DFT results

Formula  Symmetry  System  Functional  Remark  Maximum zone-center phonon frequency (no LO-TO splitting) [cm⁻¹]  expt.
Pb5S2Se3  I4/mmm  -  PET-MAD-S 1.6 (machine-learned potential)  without LO-TO splitting  194  -
ordered W0.5Mo0.5Rh3  P-6m2, #187  -  MACE-MPA-0 (machine-learned potential)  without LO-TO splitting  227  -
InZrCu4  F-43m  -  GGA-PBEsol  without LO-TO splitting  309  -
MnRu2As  Fm-3m  -  HISS  without LO-TO splitting  286  -
Cr3Ga  Fm-3m  -  GGA-PBEsol  without LO-TO splitting  281  -
Sc2In2GaN5  R-3m, #166  -  GGA-PBEsol  without LO-TO splitting  621  -
GaN  -  applied [11-20]–[1-100] shear of +6.75%  r²SCAN  without LO-TO splitting  696  unstrained GaN (P63mc): highest zone-centre phonon = 692 cm⁻¹ (300 K, inelastic x-ray scattering)
Pb2MgSnS4  P2/m  -  r²SCAN  without LO-TO splitting  249  -